Q: What does r²SCAN give for a neutral missing O atom (VO) in barium chromium rhenium oxide BaCrReO6 (space group P312)?
A: The net moment change per monovacancy (ΔM_vac) is 0.00 μB.

Task: estimate the HSE result for Sr2Ca(BO3)2 (space group C2/m).
Answer: calculated smallest direct gap 5.66 eV, bandgap calculated with spin–orbit coupling (SOC) 5.66 eV, crystal density 3.99 g/cm^3 and decomposition energy ΔEd (compound minus competing phases) 10 meV/atom

Task: estimate the HSE result for KSi3As3 (space group Pbam).
Answer: calculated band gap 2.02 eV

Q: What does r²SCAN give for a neutral Zn vacancy in NbPt2Zn (space group P4/mmm) (Zn-rich)?
A: The ΔEf is 1.54 eV.

Task: estimate the LDA result for AlSbO3 (space group R3m).
Answer: crystal density 6.00 g/cm^3 and decomposition energy ΔEd (compound minus competing phases) 82 meV/atom

Q: What does DD-RSH-CAM, as a correction to r2SCAN+rVV10 give for the (100) surface of orthorhombic LaYO3 (space group Pnma) (remark: about 0.3 eV more on a face of like energy)?
A: The depth of the valence band maximum below the vacuum level from DD-RSH-CAM is 7.14 eV and the EA (DD-RSH-CAM) is -0.52 eV.

Task: estimate the r2SCAN+rVV10 result for the scandium bismuth oxide Sc3BiO (space group Pm-3m).
Answer: average volume per atom 18.0 Å3/atom

Task: estimate the r²SCAN result for the (0001) surface of CrRu3 (space group P63/mmc).
Answer: specific surface energy 2.45 J/m^2

Task: estimate the r²SCAN result for dilute-limit La incorporation in lanthanum hafnium nitride LaHf15N8 (space group Imm2).
Answer: enthalpy of solution of the dopant 2.59 eV, dissolution energy per dopant atom at saturation 2.59 eV, solute misfit volume ΔV 11.8 Å3 and binding energy E_bind between a dopant atom and a vacancy 0.33 eV

Q: What does r²SCAN give for the (201) surface of V3CrIr4 (space group P4/mmm)?
A: The work function is 4.66 eV.

Q: What does the study of doping limits (r2SCAN+rVV10, against HSE06's band edges) give for Cd2GeSe4 (space group I-4)?
A: The p-type Fermi-level pinning energy above the valence-band maximum is 0.36 eV, the n-type doping limit below the CBM is -0.05 eV and the lower of the n-type and p-type doping limits is -0.05 eV.

Task: estimate the r2SCAN+rVV10 result for a (101) slab of tantalum germanide Ta5Ge3 (space group I4/mcm).
Answer: work function 3.89 eV

Q: What does r2SCAN+U give for Zn5O2(AsO4)2 (space group P-1) (NM calculation)?
A: The heat of formation is -1.60 eV/atom.

Q: What does r2SCAN+D4 give for La4Se7S (space group P1)?
A: The crystal density is 6.15 g/cm^3 and the decomposition energy ΔEd (compound minus competing phases) is 4 meV/atom.

Task: estimate the r²SCAN result for a (010) slab of silver tin antimonide AgSn2Sb3 (space group Cc).
Answer: work function 4.56 eV

Task: estimate the r²SCAN result for the Br interstitial (Br_{i}) in yttrium iridium silicide Y2Ir2Si (space group C2/c).
Answer: interstitial bromine binding energy -1.60 eV, effective volume of one added bromine atom 25.6 Å3 and change in total magnetic moment of the cell on adding one Br atom 0.00 μB

Q: What does r2SCAN+U give for Ge2V2O7 (11-1) (space group C2/c)?
A: The H2O adsorption energy (ΔE_ads) at a cationic metal or metalloid center is -1.09 eV, the CO adsorption energy (ΔE_ads) at a cationic metal or metalloid center is -0.50 eV and the cation-site adsorption energy of CO relative to that of H2O is 0.60 eV.

Task: estimate the r²SCAN result for Sc(TeO3)F (100) (space group P21/m).
Answer: ionization energy 7.03 eV

Task: estimate the r2SCAN+rVV10 result for BiAlTeO6 (space group P312).
Answer: total magnetic moment per atom 0.00 μB/atom

Q: What does r²SCAN give for dilute-limit Pt incorporation in zirconium carbide Zr6C5 (space group C2/m)?
A: The ΔH_sol(Pt) is 1.42 eV, the E_sol(Pt) at the solubility limit is 3.61 eV and the volume change per Pt solute atom is 16.4 Å3.

Task: estimate the r²SCAN result for the platinum silver silicide Pt9Ag17Si (space group R3m).
Answer: heat of formation -0.07 eV/atom

When Ga2O3 (R-3c) is measured, the bulk modulus is 220 GPa (powder, synchrotron X-ray diffraction in a diamond-anvil cell). When Ga2O3 (R-3c) is measured, the Young's modulus is 283.4 GPa (film, (0001) face, nanoindentation). When Ga2O3 (β, C2/m) is measured, the shear modulus is 88 GPa (single crystal).
Task: estimate the HSE result for α-Ga2O3 (space group R-3c).
Answer: HSE06 bulk modulus 236 GPa, HSE06 shear modulus G 103 GPa and E (HSE06) 271 GPa

Task: estimate the r²SCAN result for a neutral missing O atom (VO) in HfGeO4 (hafnium germanate) (space group I41/amd).
Answer: net moment change per monovacancy (ΔM_vac) 0.00 μB

Q: What does r²SCAN give for intermetallic Sc4In3Al (space group P4/mmm)?
A: The average volume per atom is 21.5 Å3/atom.

Task: estimate the r2SCAN+rVV10 result for Zn2SiTe4 (space group I-4).
Answer: modulus of rigidity (G) 24 GPa and elastic modulus 60 GPa

Q: What does r²SCAN give for cation-ordered orthorhombic zinc titanium nitride?
A: The crystal density is 4.90 g/cm^3, the decomposition energy ΔEd (compound minus competing phases) is -57 meV/atom and the cohesive energy Ec is 5.00 eV/atom.

Q: What does LDA give for the scandium hafnium nitride Sc4HfN4 (space group I4/m)?
A: The incompressibility is 194 GPa.

Q: What does r²SCAN give for LiSi2N3 (space group Cmc21)?
A: The crystal density is 3.00 g/cm^3, the decomposition energy ΔEd (compound minus competing phases) is -108 meV/atom and the cohesive energy Ec is 5.54 eV/atom.

Task: estimate the r²SCAN result for a (114) slab of hafnium nickel germanide Hf4NiGe4 (space group C2/m) (NM calculation).
Answer: specific surface energy 1.52 J/m^2

Task: estimate the r2SCAN, against HSE06's band edges result for antisite Ta on the Lu sublattice (TaLu) in LuTaO4 (lutetium orthotantalate) (space group P2/c).
Answer: position of the defect's donor level below E_CBM 0.90 eV, acceptor level above the VBM 4.98 eV and ionization energy of the deepest defect level, measured from the nearer band edge 1.66 eV

Q: What does r²SCAN give for Ba3Zr2O7 (space group I4/mmm)?
A: The average surface energy of the equilibrium crystal shape is 0.87 J/m^2, the proportion of the equilibrium particle surface occupied by the dominant facet type is 44 %, the Wulff shape flatness is 1.63, the elongation of the Wulff shape is 1, the sphericity of the Wulff shape is 0.86 and the formation energy ΔEf for a 5 nm crystallite is -3.351 eV/atom.

Q: What does r²SCAN give for a neutral O vacancy in Ni3Ga2TiO8 (space group R-3m) (O-rich)?
A: The ΔEf is 4.22 eV.